PuNi3-type ThFe3 [R-3m]
functional: r²SCAN
formation energy from the elements: 0.05 eV/atom

Li2MnO3 [Immm]
functional: r2SCAN+U
density: 4.03 g cm⁻³
expt.: Li2MnO3 (monoclinic C/2m, C2/m): density 3.868 g/cm³ (powder, pycnometry)

NaGeSbO5 [C2/c, #15]
functional: r²SCAN
effective mass of electrons: 0.38 mₑ

HgSc2S4 [Fd-3m, #227]
functional: r²SCAN
density: 4.43 g cm⁻³
E_hull (compound itself excluded from the hull): -8 meV atom⁻¹
crystal binding energy relative to isolated atoms: 4.55 eV/atom

Ni6HgIn5 [Pmmm, #47]
functional: r2SCAN+rVV10, from the Fermi surface
average unscreened plasma frequency: 4.97 eV

ThZnSbP [P3m1]
functional: HSE
atomic volume: 27.7 Å³ per atom

K3TeF [Pm-3m, #221]
functional: HSE
theoretical Eg (direct): 3.37 eV

Mn2FeSbO6 [R-3]
functional: r2SCAN+U
magnetic moment per atom: 0.00 μB per atom
expt.: saturation moment per atom 0.435 μB (ilmenite-type, Fe/Sb disordered, ceramic, 10 K, SQUID magnetometry)

K2HfCl6 [P2_1/c, #14]
functional: r²SCAN
atomic volume: 29.3 Å³ per atom

Zn(NH3)I [C2/m]
functional: the Wannier-Mott model (on r2SCAN's masses and permittivity)
Wannier–Mott exciton Rydberg energy Ry*: 0.263 eV
exciton Bohr radius (Wannier-Mott model): 7.7 Å

YNi4B [P6/mmm, #191]
functional: r2SCAN+rVV10
magnetic moment per atom: 0.00 μB per atom

TlCuMgTe2 [I-4m2, #119]
functional: r2SCAN+rVV10
static k value: 31.5

Ti2CO2 [R-3m]
functional: vdW-DF3-opt2
density: 4.19 g cm⁻³
E_hull (compound itself excluded from the hull): 161 meV atom⁻¹

MoCrB2 [I4_1md, #109]
functional: time-dependent LDA
TDDFT principal electron energy-loss peak position: 26.0 eV

PbCdHf2O6 [R3]
functional: r2SCAN with spin-orbit coupling
r2SCAN+SOC band gap: 3.08 eV

CuCl [I4_1/amd, #141]
functional: r²SCAN
magnetic moment per atom: 0.00 μB per atom

Y2OsSi2 [C2/m, #12]
functional: r²SCAN
magnetic moment per atom: 0.04 μB per atom

Ba2CaWO6 [Fm-3m, #225]
functional: r²SCAN
density: 6.65 g cm⁻³
crystal binding energy relative to isolated atoms: 6.19 eV/atom

1T-PtS2
functional: r2SCAN+D4
effective mass of electrons: 0.36 mₑ

NaTiO(AsO4) [Cc, #9]
functional: at 0 K, r2SCAN
largest clamped electro-optic coefficient: 39.21 pm/V
maximum n³r (clamped): 358.0 pm/V
maximum clamped electro-optic figure of merit n³r/ε (ε along the field): 16.79 pm/V

tetragonal LaC2 [I4/mmm]
functional: r2SCAN, Reuss's bound at 300 K
r2SCAN Reuss-averaged bulk modulus at room temperature: 89 GPa
expt.: bulk modulus 76.3 GPa (tetragonal CaC2-type, 300 K, synchrotron powder XRD in diamond anvil cell)

BiTaO4 [P2/c, #13]
functional: r²SCAN
density: 9.43 g cm⁻³
crystal binding energy relative to isolated atoms: 6.00 eV/atom
expt.: BiTaO4 (phase not stated): density 9.149 g/cm³ (from XRD lattice parameters)

anti-Ruddlesden-Popper Ca4Sb2O [I4/mmm]
functional: HSE
theoretical energy band gap: 1.54 eV

Y3ThC4Cl4 [Cm, #8]
functional: r2SCAN+rVV10
degree of current spin polarization (negative when minority-spin dominated): 0.0 %
√⟨v_F²⟩: 6.44 10⁵ m/s
minimum plasma frequency over all directions: 0.23 eV
bulk resistivity times mean free path, ρ0λ: 26.8 10⁻¹⁶ Ω m²
best-axis ρλ product: 14.6 10⁻¹⁶ Ω m²
maximum directional plasma frequency ωp,max: 4.97 eV